First-principles data

Crystal & Space group & System & Functional & Remark & Result & experimental value \\
\hline
trigonal Se & P3$_2$21 & - & r2SCAN meta-GGA & doubtful: it relaxed to a cell whose proportions differ from the given one's by over 8% & stiffness matrix element C33 80.80 GPa; stiffness matrix element C44 14.27 GPa; Poisson's ratio (Voigt–Reuss–Hill average) 0.270; polycrystalline longitudinal sound velocity 2.336 km s⁻¹; isotropic aggregate V$_S$ 1.311 km s⁻¹; Debye characteristic temperature from elastic data 141.3 K & C33 74.1 GPa (hexagonal, single crystal, 300 K), C44 14.9 GPa (hexagonal, single crystal, 300 K), Poisson's ratio 0.27, longitudinal speed of sound 3350 m/s, or 3.35 km/s (293 K), Debye temperature 150 K (hexagonal); Se (amorphous): transverse speed of sound 0.96 km/s (290 K) \\
stannite Cu$_2$CdSnSe$_4$ & I$\bar{4}$2m & +3% uniaxial deformation along [110] & HSE06 hybrid DFT & - & theoretical band gap 0.5 eV & unstrained Cu2CdSnSe4 (I-42m): band gap 0.98 eV \\
Co$_4$NiAl$_5$ intermetallic & P4/m & -2.4% (001) biaxial strain & PW91 & - & net magnetic moment μ 0.1 Bohr magnetons per atom & - \\
Sr2SnRuO6 & I4/m & - & r2SCAN meta-GGA & - & formation energy per atom -2.3 eV/atom & - \\
ScInGaAlO$_6$ & R3 & +3% (0001) biaxial strain & WC & - & theoretical lowest direct band-gap energy E$_{dir}$ 2.702 eV & - \\
TiMoSi$_2$ (titanium molybdenum silicide) & P2$_1$/m & -2.4% uniaxial deformation along [001] & DFT (PBEsol) & - & V/N 14 A^3/atom & - \\
InAl$_5$Sb$_6$ (indium aluminum antimonide) & Pmm2 & - & HSE06@PBE & - & theoretical lowest direct band-gap energy E$_{dir}$ 1.746 eV & - \\
Na$_6$GeS & P$\bar{6}$m2 & - & PET-OMat-S (machine-learned potential) & - & formation energy per atom -0.4 eV/atom & - \\
wurtzite MgS & P6$_3$mc & - & MACE-MPA-0 (machine-learned potential) & - & V/N 23 A^3/atom & MgS (Fm-3m): volume 17.61 Å³/atom (diffraction) \\
PdFe$_2$Co intermetallic & P3m1 & - & MACE-MPA-0 (machine-learned potential) & without LO-TO splitting & top zone-centre optical mode 222 cm^-1 & - \\
TiVO$_4$ (titanium vanadium oxide) & I$\bar{4}$m2 & +2.4% (110) biaxial strain & DFT (PBE) & - & theoretical band gap 0.0 eV & - \\
Cs2NiO2 & I4/mmm & -2.4% biaxial strain in the (001) plane & DFT (PBEsol) & - & V/N 25 A^3/atom & - \\